DFT results

With SCAN, we obtain for Zr₃CN₂ (P-3m1) an average DOS within approximately ±0.2 eV of the Fermi level of 0.286 states/eV per atom.

With PBEsol, we obtain for Sn (Pm-3m) (remark: doubtful) an average DOS within approximately ±0.2 eV of the Fermi level of 0.572 states/eV per atom.

Calculations on HgGa (Aem2) with r2SCAN (remark: doubtful) yield an average DOS within approximately ±0.2 eV of the Fermi level of 0.311 states/eV per atom.

With PBE, we obtain for bcc Fe (Im-3m) an average DOS within approximately ±0.2 eV of the Fermi level of 0.966 states/eV per atom, an average band velocity magnitude at E_F of 3.966 10⁵ m/s, a near-E_F spin polarization of 45.80 %, a Voigt–Reuss–Hill shear modulus of 82.79 GPa, a VRH Young's modulus of 217.1 GPa and an elastic modulus C11 of 277.9 GPa. When it is measured, the shear modulus is 81 GPa (industrial pure iron), the Young's modulus is 211 GPa (ferrite (bcc), 293 K, dynamic technique) and the C11 is 226 GPa (α, 298 K).

Calculations on TaC (P63/mmc) with BLYP yield an average DOS within approximately ±0.2 eV of the Fermi level of 0.445 states/eV per atom and an average band velocity magnitude at E_F of 6.030 10⁵ m/s.

Calculations on BaCr2As2 (I4/mmm) with LDA yield an average DOS within approximately ±0.2 eV of the Fermi level of 0.739 states/eV per atom and a largest local spin magnetic moment μ_spin of 2.141 μB. Measurements on BaCr2As2 (I4/mmm) find an ordered moment of 1.88 μB (for Cr, at 2 K, by neutron diffraction, on a powder).

Calculations on antifluorite Mg2Sn (Fm-3m) (at 2 GPa) with PBEsol yield an average DOS within approximately ±0.2 eV of the Fermi level of 0.060 states/eV per atom.

Calculations on YRe2SiC (Cmcm) with PBEsol yield an average DOS within approximately ±0.2 eV of the Fermi level of 0.442 states/eV per atom.

Calculations on RuAg (Cmmm) (3 GPa) with PBEsol yield an average DOS within approximately ±0.2 eV of the Fermi level of 1.303 states/eV per atom, an average band velocity magnitude at E_F of 3.719 10⁵ m/s, a near-E_F spin polarization of 2.68 % and a largest local spin magnetic moment μ_spin of 0.439 μB.

With PBEsol, we obtain for PtCu2Al (C2/m) (-2% uniaxial strain along [100]) an average DOS within approximately ±0.2 eV of the Fermi level of 0.305 states/eV per atom and an average band velocity magnitude at E_F of 8.328 10⁵ m/s.

With WC, we obtain for Ni₂NCl (P-4m2) an average DOS within approximately ±0.2 eV of the Fermi level of 0.504 states/eV per atom and an average band velocity magnitude at E_F of 1.447 10⁵ m/s.

With PBEsol, we obtain for Cr₃MnAs₄ (P2/m) an average DOS within approximately ±0.2 eV of the Fermi level of 0.649 states/eV per atom, a near-E_F spin polarization of 9.63 % and a largest local spin magnetic moment μ_spin of 2.515 μB.